formula & space group & system & functional & remark & volume [Å³ per atom] & experimental value \\
\hline
Zr3Cu4Ge2 & P-62m & - & optB88-vdW & - & 16 & - \\
In3Ga5P8 & R3m & - & GFN1-xTB (tight binding) & - & 24 & - \\
rocksalt NbC & - & - & DFT (PBEsol) & - & 11 & volume = 11.16 Å³/atom (diffraction) \\
monoclinic Ga₂Al₄PNAs₄ & Cm, no. 8 & - & DFT (PBEsol) & - & 20 & - \\
tetragonal KHF₂ & - & - & DFT (PBEsol) & - & 13 & volume = 13.68 Å³/atom (diffraction) \\
orthorhombic Zn₂CdO₃ & Immm, no. 71 & - & DFT (r2SCAN) & - & 13 & - \\
rhombohedral BaSrLaRuO₆ & R3, no. 146 & +1.5% uniaxial strain parallel to [112̄0] & DFT (PBEsol) & not the ground state & 15 & - \\
monoclinic Ag₃BiSe₄ & C2/m, no. 12 & - & DFT (PBEsol) & - & 22 & - \\
monoclinic KAgCdS₂ & P2/c, no. 13 & - & MACE-MPA-0 (machine-learned potential) & - & 28 & - \\
monoclinic Sr₂Li₂HfSe₅ & C2/m, no. 12 & - & DFT (PBEsol) & - & 24 & - \\
SnSi2Ge3 & P3m1 & -1.5% biaxial strain in the (0001) plane & GFN1-xTB (tight binding) & - & 24 & - \\
orthorhombic NbVCu₈ & Cmmm, no. 65 & - & DFT (PBEsol) & - & 12 & - \\